Computed values

r²SCAN+rVV10 predicts that orthorhombic Zn(NH3)CN2 in P212121, No. 19 has a V/N of 10.4 Å^3/atom.

DFT (r2SCAN) gives Sr7ClF13 in P-6 a V/N of 15.6 Å^3/atom.

r²SCAN+rVV10 gives hexagonal In2La2Br in P63/mmc, No. 194 a V/N of 30.5 Å^3/atom.

r²SCAN+rVV10 gives hexagonal SrRaAs2 in P-62m, No. 189 a V/N of 34.7 Å^3/atom.

r²SCAN+rVV10 gives SrNi2Si in Pmmn a V/N of 18.1 Å^3/atom.

optB86b-vdW gives trigonal La2PBr2 in P-3m1, No. 164 a V/N of 31.2 Å^3/atom.

r²SCAN+rVV10 gives hexagonal Sn6HgBa4 in P-6m2, No. 187 a V/N of 36.0 Å^3/atom.

DFT (r2SCAN) predicts that YSF in P-62m has a V/N of 16.4 Å^3/atom. When YSF (P63/mmc) is measured, the volume is 19.88 Å³/atom (diffraction).

DFT (r2SCAN) gives FrBaRhH6 in F-43m a V/N of 16.9 Å^3/atom.

DFT (r2SCAN) predicts that Ca2Pd2Pt2As3 in I-4m2 has a V/N of 19.7 Å^3/atom.

DFT (r2SCAN) predicts that zinc-blende InSb in F-43m has a V/N of 35.2 Å^3/atom. In experiments on it, the volume is 33.85 Å³/atom (diffraction).

r²SCAN+rVV10 predicts that orthorhombic Ni3SrLi3N3 in Pmm2, No. 25 has a V/N of 13.1 Å^3/atom.

vdW-DF-cx predicts that monoclinic K4H4O in Cm, No. 8 has a V/N of 19.7 Å^3/atom.

HSE06+D3 predicts that rhombohedral Mg2Li2Se3 in R-3m, No. 166 has a V/N of 17.9 Å^3/atom.

hybrid DFT (HSE06) gives rhombohedral Ti2BiNaO6 in R3, No. 146 a V/N of 11.7 Å^3/atom.

DFT (r2SCAN) predicts that LiBF4 in Cmcm has a V/N of 10.3 Å^3/atom. When LiBF4 (P3121) is measured, the volume is 12.67 Å³/atom (200 K, diffraction).

DFT (r2SCAN) predicts that orthorhombic Be3Ta2B in Pmm2, No. 25 has a V/N of 10.5 Å^3/atom.

r²SCAN+rVV10 predicts that cubic PdHfGe in F-43m, No. 216 has a V/N of 18.7 Å^3/atom.

DFT (r2SCAN) predicts that monoclinic Zr3Ac2O9 in P2/c, No. 13 has a V/N of 15.1 Å^3/atom.

DFT (r2SCAN) predicts that trigonal CdAgLaAs2 in P3m1, No. 156 has a V/N of 24.3 Å^3/atom.

optB86b-vdW predicts that tetragonal Ba4Sb5Br2 in I4/mmm, No. 139 has a V/N of 34.8 Å^3/atom.

DFT (r2SCAN) gives KTlAl2Te4 in I-4 a V/N of 35.7 Å^3/atom.

r²SCAN+rVV10 gives SrPbSn in P-3m1 a V/N of 33.5 Å^3/atom.

DFT (r2SCAN) gives NbO2F in Pmma a V/N of 15.0 Å^3/atom.

r²SCAN+rVV10 predicts that trigonal MgSrCs2Br6 in P-3m1, No. 164 has a V/N of 36.6 Å^3/atom.

DFT (r2SCAN) gives tetragonal Au4La in I4/mmm, No. 139 a V/N of 21.7 Å^3/atom.

DFT (r2SCAN) predicts that monoclinic Zn5N2Te2 in C2, No. 5 has a V/N of 22.4 Å^3/atom.

DFT (r2SCAN) gives LuRuCH in Pmmm a V/N of 11.8 Å^3/atom.

DFT (r2SCAN) gives hexagonal La2O2S in P-3m1 a V/N of 19.9 Å^3/atom. As measured, it has a volume of 19.70 Å³/atom (diffraction).

DFT (r2SCAN) predicts that ScRh4PtP in P4/mmm has a V/N of 14.7 Å^3/atom.

DFT (r2SCAN) gives trigonal Zr7Cs14AsF39 in P3, No. 143 a V/N of 20.7 Å^3/atom.

DFT (r2SCAN) gives trigonal AlCu2Li3 in P-3m1, No. 164 a V/N of 13.7 Å^3/atom.